DFT results

r²SCAN predicts that MnGaCr4S8 (F-43m) (at 300 K) (remark: metallic, and in good metals electrons carry most of the heat; the lattice part leaves out scattering by electrons, so may be too high) has a lattice thermal conductivity of 11 W/(m·K), an isotopically pure lattice thermal conductivity of 11 W/(m·K), a lattice contribution to the thermal conductivity with 100 nm grains of 5.3 W/(m·K), a lattice thermal diffusivity of 5.2 mm²/s, a constant-volume heat capacity of 2.02 MJ/(m³ K) and a specific-heat-weighted anharmonic phonon linewidth in percent of frequency of 0.86.
r²SCAN gives Ho₃CuGeS₇ (P6₃) (absolute temperature 600 K) a lattice contribution to the thermal conductivity parallel to a of 0.99 W/(m·K), a κL along b of 0.99 W/(m·K) and a κL,c of 1.1 W/(m·K).
r²SCAN predicts that theta-TaN (P-6m2) (at 300 K) (remark: metallic, and in good metals electrons carry most of the heat; the lattice part leaves out scattering by electrons, so may be too high) has a lattice thermal conductivity of 990 W/(m·K), an isotopically pure lattice thermal conductivity of 990 W/(m·K), a lattice contribution to the thermal conductivity with 100 nm grains of 93 W/(m·K), a lattice thermal diffusivity of 340 mm²/s, a constant-volume heat capacity of 2.87 MJ/(m³ K) and a specific-heat-weighted anharmonic phonon linewidth in percent of frequency of 0.050. In experiments on it, the thermal conductivity is 928 W/(m K) (along c, the total, of which electrons carry little, at room temperature, by time-domain thermoreflectance, on a single crystal).
r²SCAN gives MnAlGe (Pnma) (at 300 K) a lattice thermal conductivity of 3.7 W/(m·K), an isotopically pure lattice thermal conductivity of 3.8 W/(m·K), a lattice contribution to the thermal conductivity with 100 nm grains of 3.0 W/(m·K), a lattice thermal diffusivity of 1.4 mm²/s, a constant-volume heat capacity of 2.64 MJ/(m³ K) and a specific-heat-weighted anharmonic phonon linewidth in percent of frequency of 2.1.
r²SCAN gives Ca₂Al₂O₅ (Fmmm) (absolute temperature 600 K) a lattice thermal conductivity of 3.2 W/(m·K), an isotopically pure lattice thermal conductivity of 3.2 W/(m·K), a lattice contribution to the thermal conductivity with 100 nm grains of 2.8 W/(m·K), a lattice thermal diffusivity of 0.96 mm²/s, a constant-volume heat capacity of 3.32 MJ/(m³ K) and a specific-heat-weighted anharmonic phonon linewidth in percent of frequency of 7.4.
r²SCAN predicts that AuIrS₂ (P6₃/mmc) (absolute temperature 300 K) has a lattice thermal conductivity of 42 W/(m·K), an isotopically pure lattice thermal conductivity of 42 W/(m·K), a lattice contribution to the thermal conductivity with 100 nm grains of 16 W/(m·K), a lattice thermal diffusivity of 22 mm²/s, a constant-volume heat capacity of 1.88 MJ/(m³ K) and a specific-heat-weighted anharmonic phonon linewidth in percent of frequency of 0.39.
r2SCAN+U+rVV10 predicts that TiOCl (Pmmn) (absolute temperature 300 K) has a lattice thermal conductivity of 10 W/(m·K), an isotopically pure lattice thermal conductivity of 10 W/(m·K), a lattice contribution to the thermal conductivity with 100 nm grains of 7.0 W/(m·K), a lattice thermal diffusivity of 5.0 mm²/s, a constant-volume heat capacity of 2.00 MJ/(m³ K) and a specific-heat-weighted anharmonic phonon linewidth in percent of frequency of 2.1.
r2SCAN+rVV10 gives Rb₂ZnGeSe₄ (I-42m) (absolute temperature 600 K) a lattice contribution to the thermal conductivity parallel to a of 0.60 W/(m·K), a κL along b of 0.60 W/(m·K) and a κL,c of 1.7 W/(m·K).
r²SCAN gives Ba₂Hf₃O₈ (C2/m) (absolute temperature 600 K) a lattice contribution to the thermal conductivity parallel to a of 2.1 W/(m·K), a κL along b of 2.9 W/(m·K) and a κL,c of 3.5 W/(m·K).
r2SCAN+rVV10 predicts that Nd4N2Te3 (Pnma) (at 300 K) has a lattice contribution to the thermal conductivity parallel to a of 1.0 W/(m·K), a κL along b of 1.6 W/(m·K) and a κL,c of 1.0 W/(m·K).
r²SCAN predicts that MgTa₂S₄ (Imm2) (absolute temperature 600 K) has a lattice thermal conductivity of 7.0 W/(m·K), an isotopically pure lattice thermal conductivity of 7.0 W/(m·K), a lattice contribution to the thermal conductivity with 100 nm grains of 4.9 W/(m·K), a lattice thermal diffusivity of 3.2 mm²/s, a constant-volume heat capacity of 2.18 MJ/(m³ K) and a specific-heat-weighted anharmonic phonon linewidth in percent of frequency of 2.6.
r²SCAN predicts that Y₂Pd₂O₇ (Fd-3m) (absolute temperature 300 K) has a lattice thermal conductivity of 15 W/(m·K), an isotopically pure lattice thermal conductivity of 15 W/(m·K), a lattice contribution to the thermal conductivity with 100 nm grains of 6.5 W/(m·K), a lattice thermal diffusivity of 5.6 mm²/s, a constant-volume heat capacity of 2.62 MJ/(m³ K) and a specific-heat-weighted anharmonic phonon linewidth in percent of frequency of 1.5.